Calculated properties

Compound & Space group & Case & Theory & Remark & Result & expt. \\
\hline
ordered Cd0.5Zn0.5Cl2 & - & free-standing 2D crystal & PBEsol & - & ionization energy 7.75 eV & - \\
matlockite (PbFCl) & P4/nmm & -3% biaxial strain in the (001) plane & GLLB-SC & - & calculated smallest direct gap 5.973 eV & unstrained PbFCl (P4/nmm): optical gap = 4.59 eV (single crystal, transmission edge) \\
greenockite (CdS) & - & biaxially strained by -2.4% in the (0001) plane & WC & - & volume 24.0 Å³ per atom & unstrained CdS (P63mc): volume = 25.12 Å³/atom (diffraction) \\
B3 AlP & - & +2% biaxial strain parallel to (001), zero out-of-plane strain & PBE+D3 & - & calculated band gap 1.54 eV & unstrained AlP (F-43m): band gap = 2.5 eV (4 K, excitonic edge of the indirect gap) \\
V4CaO7 & No. 15 & - & r2SCAN & - & magnetic moment 0.67 μB per atom & - \\
GaScO3 & No. 12 & biaxially strained by +2.4% in the (010) plane & PET-OMat-S (machine-learned potential) & - & volume 12.6 Å³ per atom & - \\
SnGeSe2 & Pmc21 & -3% uniaxial strain along [100] & HSE06@PBE & - & calculated band gap 1.00 eV & - \\
hcp Li & No. 194 & - & r2SCAN & - & volume 21.1 Å³ per atom & volume = 21.34 Å³/atom (78 K, diffraction) \\
BiSb & No. 123 & initial structure: Pm & PET-OMat-S (machine-learned potential) & - & energy relative to the P4/mmm structure 0.00 meV/atom & - \\
NbCsO3 & No. 38 & - & r2SCAN & - & density 5.052 g/cm³; lattice constant a 3.691 Å; lattice constant b 6.918 Å; lattice constant c 7.048 Å; mean distance from the Cs site to its 12 nearest neighbours 3.229 Å & - \\
alpha-Sn & No. 227 & - & PBEsol & - & volume 35.0 Å³ per atom & volume = 34.19 Å³/atom (diffraction) \\
InCo6GaN2 & No. 123 & - & PET-OMat-S (machine-learned potential) & - & bulk modulus 187 GPa & - \\
MAX-phase GaMo2C & - & - & PET-OMAD-S (machine-learned potential) & - & formation energy -0.19 eV per atom & - \\
ordered Mg0.75Zn0.25O & No. 123 & - & PET-OMat-S+D3(BJ) (machine-learned potential) & - & bulk modulus 168 GPa & - \\
Sc2TeSe & P3m1 & - & rVV10 & doubtful: the average over energy may be far from the value at the Fermi level itself, and can even change the other way & density of states within about 0.4 eV of the Fermi level 0.603 states/eV per atom & - \\
GaInO3 & No. 194 & - & PBE0@PBE & - & calculated band gap 3.55 eV & GaInO3 (β-Ga2O3 type, C2/m): band gap = 3.3 eV (approximate) \\
YGdBr6 & - & free-standing 2D crystal, +1% equibiaxial in-plane strain & PBE & - & electron affinity 5.24 eV & - \\
AlCuC2O6 & No. 148 & biaxially strained by -1.5% in the (0001) plane & r2SCAN & - & calculated band gap 1.80 eV & - \\
ordered Ga1.5Al0.5O3 & No. 146 & -2.4% axial strain in the [1-100] direction & MACE-MPA-0+D3(BJ) (machine-learned potential) & - & energy relative to the unstrained cell 5.434 meV/atom; uniaxial stress, positive in tension -7.723 GPa & - \\
B2NAs & No. 160 & - & rSCAN & - & density of states within about 0.2 eV of the Fermi level 0.022 states/eV per atom & - \\
FeMnCaP2 & No. 119 & - & SevenNet-0 (machine-learned potential) & without LO-TO splitting & highest zone-center phonon 369 cm⁻¹ & - \\
InLiOTe & No. 25 & biaxially strained by -0.75% in the (001) plane & r2SCAN & doubtful: it relaxed to a cell whose proportions differ from the given one's by over 8% & lowest optical phonon at the zone centre (negative if imaginary) 59.43 cm⁻¹ & - \\
HfZr2SiO8 & Pmm2 & - & MACE-MPA-0 (machine-learned potential) & - & volume 11.1 Å³ per atom & - \\
zinc-blende GaSb & - & [111] axis strained by +3%, remaining dimensions unchanged & LDA & - & mean distance to the nearest neighbour 2.636 Å; shortest distance from Sb to its first shell of neighbours 2.636 Å; longest distance from Sb to its first shell of neighbours 2.668 Å & - \\